Simulation summary

crystal & symmetry & system & experimental value & theory & remark & result \\
\hline
rhombohedral Zn2CdS2Se & R3m, #160 & (11-20) surface, 7.9 Å thick film & - & GGA-PBEsol & - & computed smallest direct gap 1.994 eV \\
orthorhombic CdCu2SiS2Se2 & Fmm2, #42 & (110) surface, 5.5 Å thick film & - & HSE & - & computed smallest direct gap 2.475 eV \\
cubic RhSbS & P2_13, #198 & (001) surface, 12.0 Å thick film & - & DFT-LDA & - & computed smallest direct gap 0.274 eV \\
In2Sr2O5 & - & (100)-oriented slab, approximately 14 Å thick, indexed in the unit cell of the ordered structure & - & HSE & - & computed smallest direct gap 3.190 eV \\
CsKAgSb & Ama2 & (110) surface, 5.1 Å film & - & HSE & - & computed smallest direct gap 0.628 eV \\
monoclinic SnPb3Se4 & C2/m, #12 & (010) surface, 4.3 Å thick film & - & HSE & - & computed smallest direct gap 2.059 eV \\
orthorhombic SnAg2Se3 & Fdd2, #43 & - & - & HSE & - & computed smallest direct gap 0.306 eV \\
orthorhombic ZnMg2O3 & Cmc2_1, #36 & - & - & SCAN & - & computed smallest direct gap 3.088 eV \\
monoclinic CuCsAs & C2/m, #12 & (010) surface, 4.1 Å thick film & - & HSE & - & computed smallest direct gap 0.507 eV \\
Sc2Se3 & Fddd & (010) surface, 5.4 Å film & bulk Sc2Se3 (Fddd): band gap = 2.13 eV & HISS & - & computed smallest direct gap 2.712 eV \\
trigonal Hf3S2SeTe3 & P31m, #157 & atomically thin sheet, layer count 2 & - & optB88-vdW & doubtful: the gap is so narrow that the bands may be crossed or inverted & computed smallest direct gap 0.681 eV \\
monoclinic Hf2STe3 & C2/m, #12 & atomically thin sheet, layer count 2 & - & HSE12 & doubtful & computed smallest direct gap 0.366 eV \\
HgMgS2 & - & (010)-oriented slab, ≈9-Å-thick layer with the outermost Hg substituted by Zn, indices in the ordered crystal's lattice basis & - & HISS+SOC & - & computed smallest direct gap 3.405 eV \\
CdO & - & (101)-oriented slab, ~10 Å thick & - & HSE & - & computed smallest direct gap 2.165 eV \\
tetragonal Cd4MgSe5 & I-4, #82 & - & - & HSE & - & computed smallest direct gap 1.881 eV \\
monoclinic Ge2STe & P2_1/m, #11 & (010) surface, 10.0 Å thick film & - & HISS & - & computed smallest direct gap 1.439 eV \\
tetragonal TiZrO4 & P-42_1m, #113 & (100) surface, 4.7 Å thick film & bulk TiZrO4 (alloy, Pbcn): band gap = 3.65 eV (diffuse reflectance at room temperature) & HSE12 & - & computed smallest direct gap 5.848 eV \\
rhombohedral LaSrAsS & R3m, #160 & - & - & N12-SX & - & computed smallest direct gap 1.645 eV; hole mass (harmonic mean over directions) 0.541 m_e \\
orthorhombic La2OS2 & Cmc2_1, #36 & - & - & r²SCAN+D4 & - & computed smallest direct gap 2.622 eV \\
monoclinic Ga2InTeSe2 & Cm, #8 & atomically thin sheet, 1L nanosheet & - & HSE06+D3(BJ) & - & computed smallest direct gap 2.040 eV; hole mass (harmonic mean over directions) 0.247 m_e \\
Sr2SnO4 & Cmce & - & optical gap = 4.6 eV (roughly, at an unstated temperature, by optical absorption) & HISS & - & computed smallest direct gap 5.795 eV \\
orthorhombic Li2Rb3I5 & Immm, #71 & (010) surface, 12.2 Å thick film & - & HSE & - & computed smallest direct gap 4.287 eV \\
hexagonal Zn3SeTe2 & P6_3mc, #186 & (10-10) surface, 7.2 Å thick film & - & DFT-LDA & - & computed smallest direct gap 1.617 eV \\
trigonal Mg2SeI2 & P-3m1, #164 & atomically thin sheet, layer count 2 & - & HSE06+D3 & - & computed smallest direct gap 3.951 eV \\
trigonal AlHgSCl & P3m1, #156 & (11-20) surface, 5.4 Å thick film & - & r²SCAN+D3(BJ)-ATM & - & computed smallest direct gap 3.023 eV \\
rhombohedral SnCdPb2Te4 & R3m, #160 & (11-20) surface, 4.5 Å thick film & - & HISS & - & computed smallest direct gap 1.869 eV \\
Ag2HfCl6 & P-31m & sheet, 4 layers & - & HISS+SOC & - & computed smallest direct gap 4.868 eV \\
Mg8SiSn3 & - & (111)-oriented slab, ~12 Å thick & - & HLE16 & - & computed smallest direct gap 0.388 eV \\
Rb4SeTe & R-3m & (11-20) surface, 8.7 Å film & - & GGA-PBEsol & - & computed smallest direct gap 1.561 eV \\
monoclinic SnTiSe4 & P2/c, #13 & atomically thin sheet, layer count 2 & - & r²SCAN+D3(BJ) & - & computed smallest direct gap 0.516 eV \\
ScNbN2 & P63/mmc & (11-20) surface, 7.6 Å film & - & HISS & doubtful: the k-points may have missed a band edge, or a crossing of bands & computed smallest direct gap 0.246 eV \\
orthorhombic GeSiC2 & Ama2, #40 & (100) surface, 5.3 Å thick film & - & HSE & - & computed smallest direct gap 0.708 eV \\